In the lab, Mn15Si26 (I-42d) shows a volume of 12.18 Å³/atom (diffraction).
Q: What does r2SCAN give for Mn15Si26 [I-42d]?
A: The volume per atom is 11.7 Å³/atom.

In experiments on NiS (R3m), a = 9.611, c = 3.151 Å (millerite).
Task: estimate the r2SCAN+D3 result for millerite (NiS) (remark: D3 may have made this false).
Answer: cell length a 9.452 Å and unit-cell parameter c 3.115 Å

Measurements on Bi2ZnB2O7 (Pba2) find a volume of 12.13 Å³/atom (293 K, diffraction).
Q: What does vdW-DF3-opt2 give for Bi2ZnB2O7 [Pba2]?
A: The volume per atom is 12.2 Å³/atom.

Q: What does HSE06 give for La10OSe14 [I4_1/acd] (structure from r2SCAN with the rVV10 vdW correction)?
A: The calculated Eg is 2.29 eV.

Q: What does r2SCAN, corrected for spin-orbit coupling give for AgTe [Pnma]?
A: The formation energy per atom is -0.06 eV per atom.

Task: estimate the revPBE+D3 result for CdCl2 [R-3m] (remark: the highest of several in any direction).
Answer: zone-center LO phonon frequency 230 cm-1

Task: estimate the r2SCAN, Reuss's bound at 300 K result for AuIn2 [Fm-3m].
Answer: bulk elastic modulus 61 GPa

Q: What does r2SCAN0 give for L12 Zr3Al?
A: The formation energy per atom is -0.28 eV per atom.

Q: What does r2SCAN+D4 give for Ir3Ge7-type Mo3Sb7?
A: The m_spin(Mo) is 0.00 Bohr magnetons.

Task: estimate the PBEsol result for cubic Laves phase ZrCo2.
Answer: m_spin(Zr) 0.00 Bohr magnetons and m_spin(Co) 0.00 Bohr magnetons

Q: What does r2SCAN+D4 give for KSi2P3 [C2/c]?
A: The cell length a is 10.133 Å, the cell length b is 10.131 Å, the unit-cell parameter c is 21.022 Å and the beta is 96.92 deg.

Task: estimate the BLYP result for Li3NiCoMnO6 [C2] (remark: the highest polar mode's).
Answer: Γ-point TO mode frequency 558 cm-1